| Compound | Space group | System | Method | Remark | Result | expt. |
|---|---|---|---|---|---|---|
| ZrTaPtGe2 | Cm | - | SevenNet-0 (machine-learned potential) | - | shear modulus (Hill average) 20.26 GPa; Young's modulus (Hill average) 57.78 GPa; highest zone-centre vibration of the computed cell 253.5 cm⁻¹; Poisson's ratio (Hill average) 0.426; longitudinal speed of sound in a polycrystal 3.713 km/s; transverse speed of sound in a polycrystal 1.335 km/s | - |
| Au₆PdMg | Fmmm, orthorhombic | (110) slab, 9.3 Å thin film | DFT (r2SCAN) | - | work function 4.9 eV | - |
| cesium tetrabromogallate | Pnma, orthorhombic | (100) slab, 18.2 Å thin film | MS0 | - | computed band gap 4.0 eV | - |
| Al₂Ga₃InSb₆ | C2, monoclinic | neutral Ga antisite on the Al site (site 2 of 2), 36-atom supercell | DFT (r2SCAN) | - | mean outward shift of the defect site's first shell of neighbours -0.009 Å; largest shift of a host atom 0.011 Å | - |
| Al₃CuNi₂ | P2₁/m, monoclinic | neutral Cu antisite on the Ni site (site 2 of 2), 24-site supercell, all Δμ = 0 relative to the elemental phases | DFT-PBEsol | - | defect formation energy 1.0 eV | - |
| Heusler AlCu₂Sc | - | (110) slab, 8.7 Å thin film | LDA (VWN) | - | density of states within about 0.2 eV of the Fermi level 0.578 states/eV per atom | - |
| Au₂ScYGe₂ | P3m1, trigonal | (112̄0) slab, 4.4 Å thin film | PET-MAD-S 1.6 (machine-learned potential) | - | surface energy 1.3 J/m² | - |
| ScLuY₂O₆ | P2₁/c, monoclinic | (010) slab, 8.2 Å thin film | hybrid DFT (HSE06) | - | surface energy 1.4 J/m² | - |
| MgCa₃O₈ | R3̄, rhombohedral | - | TASK | - | mean electron mass 2.65 electron masses | - |
| Ta3WIr4 | Pmmm | - | TM | - | density of states within about 0.4 eV of the Fermi level 0.634 states/eV per atom | - |
| chalcopyrite-type zinc germanium diphosphide | - | Cd substitutional on Ge, x_Cd = 12.5% | DFT-PBEsol | - | computed widest gap near the Fermi level 0.742 eV; computed gap between filled and empty levels 0.000 eV | undoped ZnGeP2 (I-42d): band gap 2.05 eV (experimental pseudodirect gap quoted from Landolt-Börnstein) |
| InNi₂TiZrSb | Fdd2, orthorhombic | - | DFT-PBEsol | doubtful | mean electron mass 0.58 electron masses | - |
| VTeI | P2₁/m, monoclinic | two-dimensional (2D) nanosheet, layer count 2 | HSE06+D3 | - | largest spin moment on one atom 2.237 μB | - |
| Ca2Ag | I4/mmm | (100) surface, 7.3 Å film | hybrid DFT (HSE06) | doubtful | density of states within about 0.2 eV of the Fermi level 0.719 states/eV per atom | - |
| orthorhombic yttrium nickelate | - | (100) slab, 11.0 Å thin film | r²SCAN+rVV10 | - | work function 5.7 eV | - |
| HfWPd2Si2 | Pmn21 | - | hybrid DFT (HSE06) | - | volume 15 Å³ per atom | - |